Computed values

Crystal & Symmetry & Case & observed & Functional & Remark & Result \\
\hline
Ti3MnFe2 & P4/mmm & - & - & GGA-PBEsol & doubtful & total magnetic moment per atom 0.1 Bohr magnetons per atom \\
BaSrTl2I6 & R3 & - & - & SCAN & - & lowest photon energy hν with α ≥ 10 μm⁻¹ 4.064 eV; reflectivity at 589 nm 12.56 %; RI at 589 nm 2.098; imaginary refractive index (589 nm) 0.000; RI at 193 nm 1.483; imaginary refractive index (193 nm) 1.349 \\
Cd4SnSTe2Se2 & C2/m & - & - & GGA-PBEsol & - & formation enthalpy -0.4 eV atom⁻¹ \\
W5Mo & P4/mmm & - & - & SCAN & - & calculated band gap E_g 0.0 eV \\
C14H12O8S4 & P-1 & - & volume = 11.43 Å³/atom (100 K, diffraction) & rVV10 & - & atomic volume 11 Å3/atom \\
Ta2Ru4CoNi & P4/mmm & -1% [001] uniaxial strain & - & r2SCAN meta-GGA & - & atomic volume 14 Å3/atom \\
Cu4ZnGe & P-1 & - & - & SOGGA11 & doubtful: it includes the strain energy of another functional's geometry & formation enthalpy 0.0 eV atom⁻¹ \\
ordered Sr0.5Ca1.5IrAgN & Pmma & - & - & DFT-LDA & doubtful: it includes the strain energy of another functional's geometry & formation enthalpy -0.8 eV atom⁻¹ \\